{"formula": "ordered CdS0.5Se0.5", "sg": "R-3m, rhombohedral", "xc": "SevenNet-0 (machine-learned potential)", "shear modulus (Hill average) [GPa]": 23.01, "Young's modulus (Hill average) [GPa]": 61.83, "elastic constant C11 [GPa]": 96.71, "elastic constant C12 [GPa]": 50.65, "elastic constant C13 [GPa]": 48.52, "elastic constant C33 [GPa]": 104.2}
{"formula": "HfPtSe4", "sg": "P2/m, monoclinic", "case": "-2% (100) biaxial strain", "xc": "PBE+D3(BJ)", "lattice constant a [Å]": 6.000, "lattice constant b [Å]": 3.666, "lattice constant c [Å]": 5.977, "density [g/cm³]": 8.716, "mean distance to the nearest neighbour [Å]": 2.570, "shortest distance from Hf to its first shell of neighbours [Å]": 2.639}
{"formula": "Hf2KO6Y", "sg": "Amm2, orthorhombic", "xc": "MACE-MPA-0 (machine-learned potential)", "lowest optical phonon at the zone centre (negative if imaginary) [cm⁻¹]": -51.19}
{"formula": "ordered Cs0.5Li1.5S", "sg": "P-3m1, trigonal", "case": "-2% (0001) biaxial strain", "xc": "r2SCAN+SOC", "mean electron effective mass [m_e]": 0.44}
{"formula": "C15 ScAl2", "sg": "Fd-3m", "experimental value": "formation enthalpy = -0.4892 eV/atom (reaction calorimetry)", "xc": "DFT-PBE", "formation energy [eV/atom]": -0.5}
{"formula": "N5Sb3", "sg": "Imm2, orthorhombic", "xc": "DFT (LDA)", "volume [Å³/atom]": 13}
{"formula": "Ruddlesden–Popper O7Sr3V2", "xc": "DFT-r2SCAN", "volume [Å³/atom]": 12}
{"formula": "AgCu2Ni3Sn2", "sg": "Cmmm, orthorhombic", "case": "-0.8% (100) biaxial strain", "xc": "DFT-PBE", "longest distance from Sn to its first shell of neighbours [Å]": 2.926, "strain normal to the (100) plane [%]": 0.992}
{"formula": "CsCl-type PdMg", "sg": "Pm-3m", "xc": "MACE-MPA-0 (machine-learned potential)", "bulk modulus [GPa]": 87}
{"formula": "ErPt4Re", "sg": "F-43m, cubic", "xc": "DFT-PBEsol", "net magnetic moment [μB/atom]": 0.8}
{"formula": "ordered Sn0.6Ge0.3Si0.1", "sg": "R3m, rhombohedral", "case": "+0.8% (0001) biaxial strain", "xc": "MACE-MPA-0 (machine-learned potential)", "energy relative to the unstrained cell [meV/atom]": 0.902, "mean in-plane stress, positive in tension [GPa]": 0.592}
{"formula": "AlAs3In2", "sg": "P3m1, trigonal", "xc": "r2SCAN0", "calculated band gap [eV]": 1.9}
{"formula": "Al3Cu", "sg": "Pm-3m, cubic", "xc": "EAM (force field)", "elastic Debye temperature [K]": 430.3}
{"formula": "Co2Mn2O8Zn", "sg": "C2, monoclinic", "xc": "PBE+U", "volume [Å³/atom]": 11}
{"formula": "skippenite (Bi2Se2Te)", "experimental value": "Bi2Se2Te (alloy, R-3m): band gap = 0.25 eV (ARPES at 10-80 K)", "xc": "r2SCAN+rVV10", "calculated band gap [eV]": 0.8}
{"formula": "Co2Sn", "sg": "P63/mmc, hexagonal", "case": "pressurized to 6 GPa", "xc": "DFT-PBEsol", "density of states within about 0.2 eV of the Fermi level [states/eV per atom]": 1.525, "spin polarisation near the Fermi level [%]": -52.55, "largest spin moment on one atom [μB]": 0.803}